We ran r2SCAN+rVV10 on C14H11N3O5 in P-1 and found that its energy above hull (E_hull) is 419 meV per atom, its energy of cohesion is 5.03 eV atom⁻¹ and its mass per unit volume is 1.51 g/cc. We ran DFT (r2SCAN) on Al2Fe in Cmcm and found that its imaginary part of the interband dielectric function at 3 eV is 17 and its imaginary part of the interband dielectric function at 5 eV is 17. When Re2TbSiC in Cmcm is calculated with DFT (r2SCAN), the real part of the dielectric constant at a wavelength of 633 nm is -0.73 and the imaginary part of the dielectric function at 633 nm is 23. We ran DFT (r2SCAN) on Mo13Ta3 in Amm2 and found that its modulus of rigidity (G) is 117 GPa, its Young's modulus (Y) is 306 GPa, its Poisson coefficient is 0.30, its mass per unit volume is 11.6 g/cc, its hydrostatic bulk modulus is 261 GPa and its elastic anisotropy index Aᵁ is 0.29. When Cl2AsF6 in C2/m is calculated with r2SCAN+rVV10, the E_f is -1.7 eV atom⁻¹. We ran DFT (r2SCAN) on Pt2Ni5 in C2/m and found that its Drude plasma energy ħΩ_p is 5.34 eV, its √⟨v_F²⟩ is 3.57 ×10⁵ m/s, its λ × ρ0 is 8.00 ×10⁻¹⁶ Ω m², its smallest intraband plasma frequency is 5.21 eV, its largest principal value of ωp is 5.55 eV and its resistivity–mean free path product along the best axis is 7.73 ×10⁻¹⁶ Ω m². We ran DFT (r2SCAN) on Ti4FeS8 in C2/m and found that its electron occupation of the 3d subshell per iron atom is 6.4, its mean energy of the filled iron 3d states measured from the Fermi level is -3.27 eV, its electron occupation of the 3d subshell per titanium atom is 2.7, its mean energy of the filled titanium 3d states measured from the Fermi level is -3.52 eV, its electron occupation of the 3p subshell per sulfur atom is 4.6 and its mean energy of the filled sulfur 3p states measured from the Fermi level is -3.85 eV. We ran DFT (r2SCAN) on weberite-type NbPr3O7 (remark: 4f levels left out) and found that its band-gap shift per unit pressure is -6.5 meV/GPa, its calculated V(dE_g/dV) is 0.84 eV, its calculated V(∂Eg^dir/∂V) is 2.08 eV and its hydrostatic bulk modulus is 131 GPa. We ran DFT (r2SCAN) on CuZrSc2 in P4/mmm (remark: metallic, and in good metals electrons carry most of the heat) and found that its ratio of bulk modulus to shear modulus is 1.99, its speed of sound (longitudinal) is 5.18 km s⁻¹, its shear sound velocity is 2.84 km s⁻¹, its Debye-averaged speed of sound is 3.16 km s⁻¹, its Debye temperature θD is 345 K and its amorphous limit of the lattice thermal conductivity is 0.81 W/m·K. We ran DFT (r2SCAN) on niobium dioxide fluoride in Amm2 and found that its shortest Nb–O bond length is 1.80 Å and its shortest Nb–F bond length is 1.99 Å. We ran DFT (r2SCAN) on IrMg3Ca in P21/m and found that its unscreened free-carrier plasma energy ħω_p is 4.08 eV, its lowest bare plasma energy over all polarisations is 3.48 eV, its ħω of the lowest plasmon is 9.01 eV, its localized surface plasmon resonance quality factor −ε1/ε2 at 633 nm is 0.79, its solar-weighted absorptance of an optically thick sample is 32 % and its luminous transmittance of a 10 nm thick film is 35 %. We ran r2SCAN+U on V2O3F3 in P1 and found that its DOS effective mass md* of the conduction band is 8.9 m0, its conduction band effective density of states Nc at 300 K is 6.6e+20 per cm³, its energy separation to the next conduction band of the same spin is 0.01 eV, its hole effective mass mh* is 29 m0, its mdh* is 14 m0 and its NV (300 K) is 1.3e+21 per cm³. When Nb4Ta3Ti in P4/mmm is calculated with DFT (r2SCAN), the Drude plasma energy ħΩ_p is 7.15 eV, the √⟨v_F²⟩ is 4.87 ×10⁵ m/s, the λ × ρ0 is 5.06 ×10⁻¹⁶ Ω m², the smallest intraband plasma frequency is 7.07 eV, the largest principal value of ωp is 7.30 eV and the resistivity–mean free path product along the best axis is 5.01 ×10⁻¹⁶ Ω m². When NaLi3N4H8 in I-4 is calculated with DFT (r2SCAN), the elastic stiffness C11 is 43.0 GPa, the elastic stiffness C12 is 13.6 GPa, the elastic stiffness C13 is 12.6 GPa, the elastic stiffness C33 is 40.5 GPa, the elastic stiffness C44 is 4.6 GPa and the elastic stiffness C66 is 20.9 GPa. We ran r2SCAN+rVV10 on CsBiHgBr6 in P312 and found that its DOS effective mass md* of the conduction band is 0.91 m0, its conduction band effective density of states Nc at 300 K is 2.2e+19 per cm³, its energy offset of the second conduction band from the first is 1.15 eV, its hole effective mass mh* is 21 m0, its mdh* is 19 m0 and its NV (300 K) is 2e+21 per cm³. Experimentally, Fe3Gd (R-3m) has a formation enthalpy of -37.2 kJ/mol, or -0.0964 eV per atom (at 298 K, by solution calorimetry). We ran DFT (r2SCAN) on PuNi3-type Fe3Gd and found that its E_f is 0.0 eV atom⁻¹.